Calculated properties

## tetragonal FrNa<sub>2</sub>AsS<sub>4</sub> (space group I-42m, tetragonal)
DFT (PBEsol) results
remark: without LO-TO splitting
highest phonon wavenumber at q = 0 (without LO–TO splitting): 397 1/cm

## orthorhombic InBr (space group Cmcm, orthorhombic)
r2SCAN meta-GGA results
remark: without LO-TO splitting
highest phonon wavenumber at q = 0 (without LO–TO splitting): 96 1/cm

## tetragonal Sr<sub>2</sub>TiRuO<sub>6</sub> (space group I4/m, tetragonal), at 10 GPa
DFT (PBEsol) results
remark: without LO-TO splitting
highest phonon wavenumber at q = 0 (without LO–TO splitting): 860 1/cm

## triclinic CsTaOI<sub>3</sub>Br (space group P1, triclinic)
r2SCAN+D3(BJ) results
remark: without LO-TO splitting
highest phonon wavenumber at q = 0 (without LO–TO splitting): 604 1/cm

## trigonal MoSSe (space group P3m1, trigonal)
GFN1-xTB (tight binding) results
remark: doubtful: it relaxed to a cell whose proportions differ from the given one's by over 8%; without LO-TO splitting
highest phonon wavenumber at q = 0 (without LO–TO splitting): 394 1/cm
observed: MoSSe (P3m1): highest zone-centre phonon = 442 cm⁻¹ (film, 1 layer, 10 K, Raman)

## orthorhombic Ir<sub>5</sub>Pt (space group Cmmm, orthorhombic), -1% biaxial strain in the (001) plane
HSE06 hybrid DFT results
remark: without LO-TO splitting
highest phonon wavenumber at q = 0 (without LO–TO splitting): 210 1/cm

## tetragonal Pt<sub>2</sub>Ge (space group I4/mmm, tetragonal)
PET-MAD-S 1.6 (machine-learned potential) results
remark: without LO-TO splitting
highest phonon wavenumber at q = 0 (without LO–TO splitting): 227 1/cm

## hexagonal CaAuP (space group P6<sub>3</sub>/mmc, hexagonal)
r2SCAN meta-GGA results
remark: without LO-TO splitting
highest phonon wavenumber at q = 0 (without LO–TO splitting): 239 1/cm

## AuPS2 (space group Pm), +2% biaxial strain in the (100) plane
rVV10 results
remark: without LO-TO splitting
highest phonon wavenumber at q = 0 (without LO–TO splitting): 543 1/cm

## HfFeCoGa (space group F-43m)
DFT (PBEsol) results
remark: without LO-TO splitting
highest phonon wavenumber at q = 0 (without LO–TO splitting): 250 1/cm

## IrPt2 (space group P-3m1)
BEEF-vdW results
remark: without LO-TO splitting
highest phonon wavenumber at q = 0 (without LO–TO splitting): 161 1/cm

## tetragonal Be<sub>2</sub>SSe (space group P-4m2, tetragonal), at 4 GPa
DFT (PBEsol) results
remark: without LO-TO splitting
highest phonon wavenumber at q = 0 (without LO–TO splitting): 659 1/cm

## tetragonal Na<sub>2</sub>BaSrBi<sub>2</sub> (space group P-4m2, tetragonal)
r2SCAN+D3(BJ) results
remark: without LO-TO splitting
highest phonon wavenumber at q = 0 (without LO–TO splitting): 159 1/cm

## orthorhombic SnSi<sub>3</sub> (space group Pmmn, orthorhombic), -2.25% biaxial strain in the (010) plane, other dimensions held
GFN1-xTB (tight binding) results
remark: without LO-TO splitting
highest phonon wavenumber at q = 0 (without LO–TO splitting): 527 1/cm

## rhombohedral Pb<sub>4</sub>CdSe<sub>2</sub>Te<sub>3</sub> (space group R3m, rhombohedral)
DFT-LDA results
remark: without LO-TO splitting
highest phonon wavenumber at q = 0 (without LO–TO splitting): 139 1/cm

## Li2InGaSe4 (space group I-4)
r2SCAN meta-GGA results
remark: without LO-TO splitting
highest phonon wavenumber at q = 0 (without LO–TO splitting): 351 1/cm